Computed values

At the HSE level, an iron-on-platinum substitution in CaPtIn5 (P4/mmm) (1 of 4 replaced) shows an average DOS within approximately ±0.4 eV of the Fermi level of 0.322 states/eV per atom, an electron spin polarization in an energy window around EF of -4.03 %, a total spin magnetic moment of the cell of 2.517 Bohr magnetons and a maximum site-projected spin moment of 3.000 Bohr magnetons.
At the optB88-vdW level, a neutral selenium-site vacancy (site 4 of 5) in Be2Zn3Se5 (R3m) (simulation box of 40 atoms) shows a theoretical largest eigenvalue gap in the neighborhood of the Fermi level of 1.185 eV and a theoretical E_LUMO − E_HOMO of 1.185 eV.
At the HSE06+D3 level, HfSn2S6 (P-31m) shows an a-axis lattice constant of 6.321 Å, a unit-cell parameter c of 6.117 Å, a density of 4.771 g/cm³, a mean nearest-neighbor separation of 2.555 Å and a mean layer spacing of 6.117 Å.
At the r²SCAN level, a silicon-on-arsenic substitution in Sr2YAsO6 (R-3) (1 of 4 replaced) shows a total spin magnetic moment of the cell of 1 Bohr magnetons and a maximum site-projected spin moment of 0.118 Bohr magnetons.
At the MGGAC level, a bismuth-on-selenium substitution in α-GeSe (1 of 16 replaced) shows a theoretical largest eigenvalue gap in the neighborhood of the Fermi level of 0.932 eV and a theoretical E_LUMO − E_HOMO of 0.000 eV. In experiments on undoped GeSe (Pnma), the band gap is 1.0 eV (single crystal, optical absorption).
At the r²SCAN level, InFeTa2O8 (Cm) shows an onset of the high-absorption region (α ≥ 10/μm) of 2.805 eV and a refractive index n (λ = 193 nm) of 2.169.
At the LDA level, the (110) face of CaLaNiCu (Amm2) (4.3 Å thick) shows a theoretical electronic band gap of 0.00 eV.
At the r2SCAN+rVV10 level, a neutral molybdenum-site vacancy in MoCo5 (R-3c) (simulation box of 36 atoms) shows an average DOS within approximately ±0.4 eV of the Fermi level of 0.980 states/eV per atom, an electron spin polarization in an energy window around EF of -48.27 %, a total spin magnetic moment of the cell of 46.12 Bohr magnetons and a maximum site-projected spin moment of 1.951 Bohr magnetons.
According to r²SCAN, the (110) face of YAgCuIn (F-43m) (9.5 Å thick) has an average DOS within approximately ±0.2 eV of the Fermi level of 0.540 states/eV per atom.
According to r²SCAN, an indium-on-magnesium substitution in MgPtO3 (R3c) (1 of 8 replaced) (remark: doubtful: the moment doesn't fit the electron count, so bands are partly filled on this k-mesh) has a theoretical largest eigenvalue gap in the neighborhood of the Fermi level of 1.348 eV and a theoretical E_LUMO − E_HOMO of 0.000 eV.
According to r²SCAN, the (001) face of AgCu3In (P-1) (18.2 Å thick) has an average DOS within approximately ±0.2 eV of the Fermi level of 0.309 states/eV per atom.
According to SOGGA, a neutral boron interstitial defect in Mg2PtPd3 (Cmmm) (relative to the pure elements, supercell of 36 atoms) (remark: doubtful: it includes the strain energy of another functional's geometry) has a defect formation enthalpy ΔHf of 0.36 eV.
According to GGA-PBEsol, the (10-10) face of CaPt2In (P6_3/mmc) (11.8 Å thick) has a surface energy γ of 1.36 J/m2.
At the AM05 level, a ruthenium-on-iron substitution in epsilon-Fe3Ge (1 of 18 replaced) shows an average DOS within approximately ±0.4 eV of the Fermi level of 0.901 states/eV per atom, an electron spin polarization in an energy window around EF of -26.55 %, a total spin magnetic moment of the cell of 36.02 Bohr magnetons and a maximum site-projected spin moment of 2.182 Bohr magnetons.
According to HSE, Nb3Mo13 (Pm-3m) has a formation energy per atom of -0.08 eV/atom.
At the HSE level, a neutral zinc-on-nickel antisite defect (site 2 of 2) in Ni6ZnSn (P-6m2) (simulation box of 24 atoms) (remark: doubtful) shows an electron spin polarization in an energy window around EF of -18.73 % and a total spin magnetic moment of the cell of 8.259 Bohr magnetons.
At the GGA-PBEsol level, Sc6ZnSe5 (C2/m) shows an average DOS within approximately ±0.4 eV of the Fermi level of 0.451 states/eV per atom, a Hill-averaged shear modulus GH of 49.15 GPa, a Hill-averaged Young's modulus of 123.6 GPa, a Poisson's ratio (Hill) of 0.258, a polycrystalline longitudinal sound velocity of 5.412 km s⁻¹ and a transverse wave speed cT in a polycrystalline solid of 3.092 km s⁻¹.
At the r²SCAN level, a tellurium-on-bromine substitution in BeCu2Br4 (I-42m) (1 of 20 replaced) shows a ΔE_sub of 1.78 eV.
According to HSE, a neutral hydrogen interstitial defect in KNa2YI6 (R3) (relative to the pure elements, supercell of 30 atoms) (remark: doubtful: it includes the strain energy of another functional's geometry) has a defect formation enthalpy ΔHf of 2.08 eV.
According to rVV10, LuScS2Br2 (Pmm2) has a formation energy per atom of -2.10 eV/atom.
According to vdW-DF2, the (101) face of SrNi2Ge2 (I4/mmm) (11.5 Å thick) has an average DOS within approximately ±0.2 eV of the Fermi level of 0.669 states/eV per atom.
At the HISS level, a magnesium-on-titanium substitution (11-fold site) in Ti2Sn (P6_3/mmc) (1 of 24 replaced) shows an average DOS within approximately ±0.4 eV of the Fermi level of 0.410 states/eV per atom.
At the GGA-PBEsol level, Mn substituting for V (site 1 of 4) in TiV8Mo3 (P3m1) (1 in 24) shows a ΔE_sub of -0.57 eV.
At the GGA-PBEsol level, a neutral zinc-site vacancy (site 8 of 8) in Zn8SSe7 (R3m) (simulation box of 48 atoms) (remark: doubtful: the moment doesn't fit the electron count, so bands are partly filled on this k-mesh) shows a total spin magnetic moment of the cell of 0.860 Bohr magnetons and a maximum site-projected spin moment of 0.108 Bohr magnetons.
At the GGA-PBEsol level, Rb2LiCdF6 (Fm-3m) shows an average DOS within approximately ±0.4 eV of the Fermi level of 0.571 states/eV per atom.
At the r²SCAN level, the (100) face of Pb5S3SeTe (Imm2) (6.4 Å thick) shows a surface energy γ of 0.56 J/m2.
According to GGA-PBEsol, the (100) face of Cu3SbTe4 (I-42m) (9.0 Å thick) has a surface energy γ of 0.53 J/m2.
At the GGA-PBEsol level, the (11-20) face of Ge2HfTiO6 (R3m) (8.4 Å thick) shows an EA of 2.78 eV.
According to r²SCAN, a neutral manganese-site vacancy in TiMn2 (Fd-3m) (simulation box of 24 atoms) (remark: doubtful) has an average DOS within approximately ±0.4 eV of the Fermi level of 0.803 states/eV per atom, an electron spin polarization in an energy window around EF of 15.27 %, a total spin magnetic moment of the cell of 17.86 Bohr magnetons and a maximum site-projected spin moment of 2.566 Bohr magnetons.
According to rMS-RPBEl, a hafnium-on-calcium substitution in CaV2O5 (P2_1/m) (1 of 4 replaced) has a total spin magnetic moment of the cell of 0.004 Bohr magnetons and a maximum site-projected spin moment of 1.437 Bohr magnetons.
At the SCAN level, the (100) face of GaAlBAs3 (Imm2) (11.3 Å thick) shows an EA of 4.70 eV.
According to DD-RSH-CAM, MgZrTiO5 (Cmc2_1) has a theoretical largest eigenvalue gap in the neighborhood of the Fermi level of 6.817 eV and a theoretical E_LUMO − E_HOMO of 6.817 eV.